Task: estimate the r2SCAN+rVV10 result for the Mn-Co-In compound Mn2CoIn in F-43m, #216 ((111) in-plane biaxial strain of -0.5%) (remark: not the ground state).
Answer: volume 14.3 Å³/atom

Task: estimate the HSE06 result for the yttrium titanium germanide YTiGe in P4/nmm, #129 (remark: without LO-TO splitting).
Answer: highest-frequency Γ mode without LO–TO splitting 280 cm⁻¹

In experiments on unstrained CuGaS2 (phase not stated), the band gap is 2.4 eV (direct).
Task: estimate the GW (G0W0 from r2SCAN) result for CuGaS2 in P-4m2 (on the lattice of CuGaSe2).
Answer: theoretical E_gap 0.51 eV

Q: What does HSE06 give for Sn2Ge2STe2Se in Pm, #6 (remark: doubtful: it includes the strain energy of another functional's geometry)?
A: The formation energy is -0.21 eV per atom.

Task: estimate the AM05 result for the Hf-Zr-In compound Hf2ZrIn in P4/mmm, #123.
Answer: formation energy -0.13 eV per atom

Q: What does PBEsol give for the Rh-Cu-Ni-Al compound Rh6CuNiAl4 in I4/mmm, #139 (-2.25% biaxial (100) strain at constant perpendicular cell length)?
A: The net spin moment is 0.14 μB/atom.

Q: What does HSE06 give for InZnAsSe in R3m, #160 ((0001) in-plane biaxial strain of +0.5%)?
A: The a-axis lattice constant is 4.222 Å, the cell length c is 20.35 Å, the mass density is 5.297 g/cm^3, the mean nearest-neighbour distance is 2.513 Å, the smallest first-neighbour distance of arsenic is 2.447 Å and the maximum first-shell bond length around arsenic is 2.591 Å.

Task: estimate the HSE06 result for BaZnAsH in P3m1 (on the lattice of BaZnPH).
Answer: theoretical E_gap 2.01 eV

Q: What does TM give for SnB2TiS6 in R-3, #148 ((0001) in-plane biaxial strain of +0.5%)?
A: The strain-induced change in total energy is 0.345 meV/atom and the direction-averaged in-plane stress σip (positive for tension) is 0.566 GPa.

Q: What does rigid-ion Morse (force field) give for GeSiO4 in Cmmm (-3% biaxial strain in the (001) plane)?
A: The strain-induced change in total energy is 26.54 meV/atom and the direction-averaged in-plane stress σip (positive for tension) is -16.93 GPa.

Task: estimate the vdW-DF result for the Cu-Ga compound Cu7Ga in Fm-3m, #225.
Answer: volume 13.0 Å³/atom

Measurements on ZnS (F-43m) find a volume of 20.51 Å³/atom (diffraction).
Task: estimate the AFQMC result for zinc-blende ZnS in F-43m.
Answer: volume 19.6 Å³/atom